DFT results

[r2SCAN+rVV10] monoclinic TcLi₃O₅ (No. 7), (010) slab: ionization energy (IE) calculated with a semilocal XC functional = 6.18 eV, electron affinity χ from a semilocal functional = 4.30 eV
[DFT-r2SCAN] rhombohedral NiSrF₆ (No. 166), (11-20) slab, against: water: ionization energy (IE) calculated with a semilocal XC functional = 9.56 eV, electron affinity χ from a semilocal functional = 7.46 eV
[r2SCAN+rVV10] hexagonal ordered Hg₀.₅Cd₀.₅O (No. 194), (10-10) slab: ionization energy (IE) calculated with a semilocal XC functional = 5.91 eV, electron affinity χ from a semilocal functional = 5.04 eV
[r2SCAN+rVV10] orthorhombic TlSi₃As₃ (No. 55), (010) slab: ionization energy (IE) calculated with a semilocal XC functional = 4.11 eV, electron affinity χ from a semilocal functional = 3.62 eV
[r2SCAN+rVV10] orthorhombic HfPbSi₂O₈ (No. 51), (100) slab: ionization energy (IE) calculated with a semilocal XC functional = 8.23 eV, electron affinity χ from a semilocal functional = 6.27 eV
[r2SCAN+rVV10] 2H-CuGaO2 (P63/mmc), (10-10) surface: ionization energy (IE) calculated with a semilocal XC functional = 5.30 eV, electron affinity χ from a semilocal functional = 3.96 eV
[r2SCAN+rVV10] CsLiO (Cmce), (010) surface: ionization energy (IE) calculated with a semilocal XC functional = 2.45 eV, electron affinity χ from a semilocal functional = -0.44 eV
[r2SCAN+rVV10] triclinic GaTl₅S₄ (No. 2), (001) slab: ionization energy (IE) calculated with a semilocal XC functional = 4.47 eV, electron affinity χ from a semilocal functional = 3.19 eV
[r2SCAN+rVV10] defect chalcopyrite mercury gallium selenide, (100) slab: ionization energy (IE) calculated with a semilocal XC functional = 6.38 eV, electron affinity χ from a semilocal functional = 4.90 eV
[r2SCAN+rVV10] tetragonal SnGaLiO₄ (No. 91), (100) slab, atoms: as cut: ionization energy (IE) calculated with a semilocal XC functional = 8.40 eV, electron affinity χ from a semilocal functional = 5.37 eV
[DFT-r2SCAN] rhombohedral ScOCl (scandium oxychloride) (No. 166), (0001) slab: ionization energy (IE) calculated with a semilocal XC functional = 8.25 eV, electron affinity χ from a semilocal functional = 4.24 eV
[DFT-r2SCAN] tetragonal TiGaLiS₄ (No. 82), (100) slab: ionization energy (IE) calculated with a semilocal XC functional = 7.37 eV, electron affinity χ from a semilocal functional = 5.67 eV
[r2SCAN+rVV10] tetragonal ordered HgIn₀.₇₅Ga₁.₂₅S₄ (No. 82), (110) slab: ionization energy (IE) calculated with a semilocal XC functional = 7.06 eV, electron affinity χ from a semilocal functional = 5.24 eV
[DFT-r2SCAN] monoclinic InScF₆ (No. 13), (001) slab, against: InP: ionization energy (IE) calculated with a semilocal XC functional = 11.16 eV, electron affinity χ from a semilocal functional = 4.73 eV
[r2SCAN+rVV10] orthorhombic PdLi₂Cl₆ (No. 70), (111) slab: ionization energy (IE) calculated with a semilocal XC functional = 7.80 eV, electron affinity χ from a semilocal functional = 6.21 eV
[r2SCAN+rVV10] orthorhombic GaCl₂ (gallium dichloride) (No. 52), (001) slab, against: Si: ionization energy (IE) calculated with a semilocal XC functional = 7.29 eV, electron affinity χ from a semilocal functional = 3.42 eV
[DFT-r2SCAN] 3R-ScAgO₂, (01-12) slab: ionization energy (IE) calculated with a semilocal XC functional = 5.57 eV, electron affinity χ from a semilocal functional = 3.02 eV
[r2SCAN+rVV10] rhombohedral GaTlF₆ (No. 148), (01-12) slab: ionization energy (IE) calculated with a semilocal XC functional = 10.98 eV, electron affinity χ from a semilocal functional = 7.61 eV
[r2SCAN+rVV10] CdGa2S4 (I-42m), (103) surface: ionization energy (IE) calculated with a semilocal XC functional = 6.83 eV, electron affinity χ from a semilocal functional = 4.61 eV
[r2SCAN+rVV10] triclinic NiZnSb₂F₁₆ (No. 2), (001) slab: ionization energy (IE) calculated with a semilocal XC functional = 11.13 eV, electron affinity χ from a semilocal functional = 9.45 eV
[r2SCAN+rVV10] BeInF5 (C2/c), (11-2) surface, against: InP: ionization energy (IE) calculated with a semilocal XC functional = 10.90 eV, electron affinity χ from a semilocal functional = 4.65 eV
[r2SCAN+rVV10] rhombohedral Sn₃Zn₄PbO₁₂ (No. 146), (11-20) slab: ionization energy (IE) calculated with a semilocal XC functional = 7.72 eV, electron affinity χ from a semilocal functional = 6.39 eV
[r2SCAN+rVV10] anatase TiO2 (I41/amd), (101) surface: ionization energy (IE) calculated with a semilocal XC functional = 7.59 eV, electron affinity χ from a semilocal functional = 5.08 eV [measured: ionisation energy 8.07 eV ((101) face, photoelectron spectroscopy); TiO2 (anatase, I41/amd): electron affinity 4.2 eV]
[r2SCAN+rVV10] tetragonal germanium disulfide (No. 122), (110) slab: ionization energy (IE) calculated with a semilocal XC functional = 6.59 eV, electron affinity χ from a semilocal functional = 3.77 eV